Computed values

- CaTl2F4 in I4/mmm, (001) face: r2SCAN+rVV10 surface energy per unit area 0.1 J m⁻²
- Sn3CuRu2Nb3 in Imm2, (010) face, alternative termination: r2SCAN meta-GGA (remark: may be polar) surface energy per unit area 2.0 J m⁻²
- Pt3Li4 in P6/mmm: DFT (PBE) magnetization M 0.0 Bohr magnetons per atom
- CoTeI in Pmmn: r2SCAN+rVV10 formation energy per atom -0.1 eV/atom
- LaGeBr in R-3m: r2SCAN+rVV10 energy per unit area required to peel a layer from the bulk 13.0 meV/Å², exfoliation energy without dispersion correction 2.0 meV/Å²
- Tl2CO3 in C2/m: r2SCAN+rVV10 formation energy per atom -1.2 eV/atom; vs observed: formation enthalpy -700 kJ/mol, or -1.209 eV/atom (298 K)
- Pt on Ru(0001) at 10000 Pa and 150 °C: RPBE (remark: counted from water less hydrogen) energy of O(ads) 2.26 eV
- rock-salt barium oxide in Fm-3m: r2SCAN meta-GGA compression modulus 76 GPa; vs observed: bulk modulus 66.2 GPa (6-coordinated)
- RhPtF5 in C2/c: r2SCAN meta-GGA calculated band gap 1.4 eV
- diamond (C) containing 10^19.3 B atoms/cm³ after growth at 1700 °C: VASP (PBEsol with hybrid band edges) log₁₀(p/cm⁻³) 17.03, decimal logarithm of the solubility in atoms per cubic centimetre 19.76, supersaturation Δμ -0.312 eV
- Sn2Au in P63mc: r2SCAN+rVV10 formation energy per atom 0.0 eV/atom; vs observed: Sn2Au (ε, orthorhombic, Pbca): formation enthalpy -42.5 kJ/mol
- CdCa3SrF10 in Cm: r2SCAN+rVV10 energy relative to competing phases 12 meV per atom
- PtRb2I4Cl2 in I4/mmm: derived from a search for surface states (r2SCAN) bulk bandgap retention at the surface with a semilocal functional 98 %
- Si: silicon with 2 B and 1 Pt added, and 1 Si removed, in charge state −2, structure bae8dd: r2SCAN meta-GGA energy relative to the starting structure 0.27 eV
- MoTe2 grown at 800 °C (anion share 0.6) with Nb at a doping level of 10^20.6 cm⁻³: VASP (PBEsol with hybrid band edges) log₁₀(p/cm⁻³) 20.60, decimal logarithm of the solubility in atoms per cubic centimetre 20.87, supersaturation Δμ -0.126 eV
- Rh3P2 in P-4m2, (101) face: r2SCAN meta-GGA surface energy per unit area 1.7 J m⁻²
- Zn2CaN2 in P-3m1: HSE06 hybrid DFT calculated band gap 1.9 eV; vs observed: band gap 1.9 eV (crystalline Zn2CaN2, powder, 300 K, optical absorption)
- barium metaniobate in Pbam: r2SCAN+rVV10 ρ_calc 5.63 g/cc, energy relative to competing phases -51 meV per atom, energy of cohesion 6.82 eV/atom; vs observed: BaNb2O6 (orthorhombic): density 5.44 g/cm³ (298 K)
- Pd2Nd2Ca in C2/m, species: O2: r2SCAN meta-GGA energy liberated on incorporation of O2 12.85 eV per molecule, first-step gravimetric O2 capacity 3.0 %
- GeO2 doped to 10^15.5 cm⁻³ with aluminum, grown at 1000 °C in 10^0 bar of hydrogen with the anion chemical potential a fraction 1 of the way from the anion-poor to the anion-rich limit, and subsequently annealed at 1000 °C: our DFT code (r2SCAN) (remark: hydrogen from H2 or its compound with the anion, whichever gives it the lower chemical potential; an upper limit) log₁₀ of the concentration of compensating charges in cm⁻³ 12
- BeCuTlSe2 in Cmme: r2SCAN+rVV10 magnetization M 0.0 Bohr magnetons per atom
- Ru: the Ru(0001) surface with 3 N and 2 H added, structure c95a83: our DFT code (PBEsol) energy relative to the starting structure -1.15 eV
- ordered CuBr0.75Cl0.25 in P-43m: r2SCAN+rVV10 formation energy per atom -0.4 eV/atom
- Rb3LuI6 in P21/c: r2SCAN+rVV10 volume 45 Å³/atom